DFT results

* PtPdMg2 (C2/m), (010) surface, 4.5 Å film: PBE density of states within about 0.2 eV of the Fermi level 0.513 states/eV per atom
* AgCdSb3 (#107): r2SCAN+SOC (remark: doubtful: it includes the strain energy of another functional's geometry) formation energy 0.2 eV per atom
* InBP2 (#160): PBE lattice constant a 3.684 Å, lattice constant c 18.94 Å, density 4.197 g/cm³, mean distance to the nearest neighbour 2.137 Å, shortest distance between two atoms 1.942 Å
* Ti3Sb (#223), Ti_{Sb}[0], 32-atom cell, Ti-rich growth conditions: PBEsol formation energy -0.1 eV
* (11-20)-oriented InAlBAs3 surface (#156), film thickness 5.9 Å: PBE mean distance to the nearest neighbour 2.280 Å, distance between the film's outermost nuclei 4.987 Å, shortest distance between two atoms 1.794 Å
* (001)-oriented NaSb surface (#14), film thickness 11.2 Å: PBEsol ionization potential 3.2 eV
* Pb2SSe (P4/mmm), (110) surface, 9.0 Å film: HSE06@PBE electron affinity 3.5 eV
* Zn5C2Te (#157), V_{Zn}[0] (site 2 of 2), 24-atom supercell, -2% in-plane biaxial strain, (0001)-oriented in the ordered crystal's frame, pure-element reservoirs: WC formation energy 2.2 eV
* ordered K0.5Na0.5MgF3 (#123), Cs_{K}, site fraction 1/4: HSE06@PBE calculated widest gap near the Fermi level 8.807 eV, calculated gap between filled and empty levels 8.807 eV
* Zn2SO (P4/mmm), (110) surface, 9.5 Å film: PBE calculated band gap 0.6 eV [expt.: ZnO0.5S0.5 (alloy): band gap = 2.6 eV (film)]
* ordered GeSe0.75S0.25, As_{S} in a sheet, site fraction 1/4: HSE06 calculated widest gap near the Fermi level 1.089 eV, net spin moment of the cell 1 μB, largest spin moment on one atom 0.095 μB
* Li4Mn3FeAs4O16 (#6): r2SCAN (remark: not the ground state) largest spin moment on one atom 4.195 μB, energy of mixing from LiMnAsO4 and LiFeAsO4 in the Pnma structure 0.841 meV/atom
* (001)-oriented Mg2LaNi surface (#63), film thickness 12.4 Å: PBEsol mean distance to the nearest neighbour 2.735 Å, distance between the film's outermost nuclei 11.32 Å, shortest distance between two atoms 2.644 Å
* (010)-oriented Sc4AlInN6 surface (#12), film thickness 4.7 Å: PBE (remark: doubtful: it includes the strain energy of another functional's geometry) surface energy 2.8 J/m²
* Bi3Se4 (R-3m): PBE+D3(BJ) lattice constant a 4.324 Å, lattice constant c 36.73 Å, density 7.897 g/cm³, mean distance to the nearest neighbour 2.913 Å, mean spacing of the layers 12.24 Å [expt.: a = 4.23, c = 40.4 Å (powder XRD)]
* ZrSSe (P-3m1), sheet, 1 layer: PBE+D3(BJ) mean distance to the nearest neighbour 2.617 Å, height between the outermost atoms 3.262 Å, lattice constant a 3.597 Å
* (11-20)-oriented wurtzite GaP surface, film thickness 7.7 Å: HSE06@PBE calculated band gap 2.4 eV [expt.: GaP (wurtzite, P63mc): band gap = 2.13 eV (nanostructure, 4 K)]
* Li2BiNbO6 (R-3), (11-20) surface, 5.3 Å film: BLYP (remark: doubtful: it includes the strain energy of another functional's geometry) surface energy 0.6 J/m²
* MnFe7N2 (P4/mmm), neutral Fe-on-N antisite, 40-atom cell, from the pure elements: MACE-MPA-0 (machine-learned potential) formation energy 5.5 eV
* PbMg3Se2Te2 (#160), Cu_{Mg} (site 1 of 3), site fraction 1/12: PBE (remark: doubtful: the moment doesn't fit the electron count, so bands are partly filled on this k-mesh) net spin moment of the cell 0.558 μB, largest spin moment on one atom 0.125 μB
* TiMoS2Te2 (#156), Sb_{S} (next to 3 Mo), site fraction 1/8: r2SCAN+D3(BJ) density of states within about 0.4 eV of the Fermi level 0.438 states/eV per atom
* Pt4O4SeS3 (#156), two-dimensional (2D) nanosheet, 1 ML: rVV10 mean distance to the nearest neighbour 2.248 Å, height between the outermost atoms 2.445 Å, lattice constant a 6.843 Å
* rutile MgF2 (P42/mnm): PBEsol+D3(BJ) volume 11 Å³ per atom [expt.: volume = 10.73 Å³/atom (diffraction)]
* (11-20)-oriented LiNbO3-type MgSiO3 surface, film thickness 4.8 Å: r2SCAN ionization potential 6.5 eV